Computed values

Crystal & Space group & Case & Theory & Remark & Result & experiment \\
\hline
SrO & P63/mmc & - & DFT-PBE & - & calculated VBM–CBM gap 3.09 eV & SrO (rock-salt, Fm-3m): band gap = 5.9 eV \\
BaO3W & Pm-3m & - & PET-OMAD-S (machine-learned potential) & without LO-TO splitting & top zone-centre optical mode 574 cm-1 & - \\
Co3Cu3Fe2 & P4mm & - & SevenNet-0 (machine-learned potential) & - & Voigt–Reuss–Hill shear modulus 50.18 GPa; polycrystalline Young's modulus (Hill) 136.4 GPa; elastic stiffness coefficient c11 205.9 GPa; elastic stiffness coefficient c12 162.4 GPa; elastic stiffness coefficient c13 142.8 GPa; elastic stiffness coefficient c33 171.1 GPa & - \\
Cl4CsIn & P4_2/nmc & - & DFT-PBEsol & doubtful & harmonic average of the effective mass of holes over crystal directions 5.491 m0 & - \\
Zr2Co12As7 & P-6 & - & DFT-PBE & - & largest on-site spin moment 1.010 μ_B & - \\
O2Sn & - & 2D slab, +2% uniaxial strain in its plane, at right angles to a shortest lattice vector, other dimensions held & DFT-PBEsol & - & elastic strain energy 4.580 meV atom⁻¹; uniaxial stress (tension positive) 2.575 N/m & - \\
BaGe3O9Sn & P-6c2 & - & DFT-PBEsol & - & average volume per atom 15.3 A^3/atom & volume = 15.04 Å³/atom (diffraction) \\
L10 FePt & P4/mmm & at 1.5 GPa & PET-OMat-S (machine-learned potential) & - & average volume per atom 13.9 A^3/atom & FePt (P4/mmm) at ambient pressure: volume = 13.80 Å³/atom (diffraction) \\
CaPbSe6Sn2 & P4/mmm & - & PET-OMat-S (machine-learned potential) & - & lowest zone-centre optic mode frequency (negative when imaginary) -115.7 cm-1 & - \\
zinc-blende CdTe & F-43m & -1% biaxial strain in the (001) plane & SevenNet-0 (machine-learned potential) & - & lowest zone-centre optic mode frequency (negative when imaginary) 128.0 cm-1 & - \\
Ge2N4Zr & R3m & - & DFT-PBEsol & - & m_e* 0.15 m0 & - \\
WMoSe2Te2 & P3m1 & +1.5% biaxial strain in the (0001) plane & PBE0 & - & calculated VBM–CBM gap 1.63 eV & - \\
SeTeTi & P-6m2 & - & optB88-vdW & - & electronic density of states near the Fermi level (within about 0.2 eV) 0.520 states/eV per atom & - \\
CdSe4Y2 & Fd-3m & - & DFT (LDA) & - & m_e* 0.13 m0 & - \\
NbS7SeW3 & P3m1 & - & PBE+D3(BJ) & - & density 7.305 g/cc; average nearest-neighbor distance 2.432 angstrom; unit cell dimension a 3.203 angstrom; unit cell dimension c 24.25 angstrom; average nearest-neighbor distance at the 6-coordinate W site 2.434 angstrom & - \\
Cu2HgNi & P4/mmm & - & DFT (LDA) & - & E_form 0.06 eV/atom & - \\